Simulation summary

Experiment gives BaTiO3 (Pm-3m) a volume of 12.86 Å³/atom (diffraction). r2SCAN predicts that cubic perovskite barium titanium oxide has an average volume per atom of 12.7 Å3/atom.
PBE+D3(BJ) predicts that O2PbSn (space group No. 99) has an average volume per atom of 18.7 Å3/atom.
MACE-MPA-0 (machine-learned potential) gives Ge2S2Sb2Se3 (space group No. 8) an average volume per atom of 27.1 Å3/atom.
In experiments on PtSi (Pnma), the volume is 14.79 Å³/atom (diffraction). PBEsol gives MnP-type platinum monosilicide an average volume per atom of 14.9 Å3/atom.
PBEsol gives Ge2HfNi (space group No. 31) an average volume per atom of 15.6 Å3/atom.
PBE+D3(BJ) gives HfS4V (space group No. 10) an average volume per atom of 18.9 Å3/atom.
r2SCAN gives CNTi2 (space group No. 65) an average volume per atom of 9.8 Å3/atom.
SevenNet-0 (machine-learned potential) gives InGaPSb (space group P3m1) an average volume per atom of 28.1 Å3/atom.